| compound | space group | case | method | remark | formation energy [eV per atom] | measured |
|---|---|---|---|---|---|---|
| HfSeTe | P3m1 | 2D sheet, layer count 1 | MS2 | doubtful: it includes the strain energy of another functional's geometry | -1.09 | - |
| GaAlWO6 | P-421m | - | DFT-PBE | - | -2.26 | - |
| 4H-GaSe | - | - | SCAN | doubtful: it includes the strain energy of another functional's geometry | -0.62 | GaSe (phase not stated): formation enthalpy = -0.8354 eV/atom |
| MgCdZnO3 | Cm | - | DFT-PBEsol | - | -1.70 | - |
| rocksalt NbC | - | - | DFT-PBEsol | doubtful: it includes the strain energy of another functional's geometry | -0.67 | formation enthalpy = -33.7 kcal/mol (cubic face-centered) |
| TaNbTiVO8 | Cm | - | DFT-r2SCAN | doubtful: it includes the strain energy of another functional's geometry | -2.94 | - |
| ordered Mg0.25Cd0.25Zn0.5O | P3m1 | - | PBEsol+D3(BJ) | doubtful: it includes the strain energy of another functional's geometry | -1.65 | - |
| Ti4O5 | I4/m | - | DFT (LDA) | doubtful: it includes the strain energy of another functional's geometry | -3.12 | - |
| ScAl2GaO6 | R3 | - | WC | doubtful: it includes the strain energy of another functional's geometry | -3.05 | - |
| Ti2NbN3 | I4/mmm | - | DFT (LDA) | doubtful: it includes the strain energy of another functional's geometry | -1.93 | - |
| GeBi2Te4 | R-3m | - | DFT-r2SCAN | doubtful: it includes the strain energy of another functional's geometry | -0.18 | formation enthalpy = -0.169 eV/atom |
| Ga2TeSe | Cm | sheet, 1 layer | r2SCAN+D3(BJ) | - | -0.47 | - |
| BaSrNb2O6 | Fm-3m | - | DFT-r2SCAN | doubtful: it includes the strain energy of another functional's geometry | -3.01 | - |
| SnPtS2TeSe | - | 2D sheet | rev-vdW-DF2 | doubtful: it includes the strain energy of another functional's geometry | -0.23 | - |
| PbBr2 | P42/mnm | - | revTPSS | doubtful: it includes the strain energy of another functional's geometry | -0.99 | PbBr2 (orthorhombic, Pnma): formation enthalpy = -278.7 kJ/mol (298 K) |
| InAlO3 | C2/m | - | DFT-PBE | - | -2.24 | - |
| ordered Ge0.5Si0.5O2 | C2 | - | DFT-PBE | - | -2.21 | - |
| Hf5ZrN6 | P-62m | - | DFT-r2SCAN | doubtful: it includes the strain energy of another functional's geometry | -1.87 | - |
| PtPdGeSi | Pmc21 | - | r2SCAN+SOC | doubtful: it includes the strain energy of another functional's geometry | -0.50 | - |
| SnPbGe2 | R3m | - | PET-OMAD-S (machine-learned potential) | - | 0.16 | - |
| LaY5Al2O12 | Cm | - | SevenNet-0 (machine-learned potential) | - | -3.44 | - |
| ordered MoSe1.4Te0.6 | Cm | - | rev-vdW-DF2 | doubtful: it includes the strain energy of another functional's geometry | -0.47 | - |
| Bi2O2Se | I4/mmm | - | DFT-PBEsol | - | -1.05 | formation enthalpy = -438 kJ/mol, or -0.907 eV per atom (give or take 0.035, at 298 K, from decomposition pressures) |
| ordered ScIn0.5Ga0.5Al2O6 | P1 | - | MACE-MPA-0 (machine-learned potential) | - | -2.95 | - |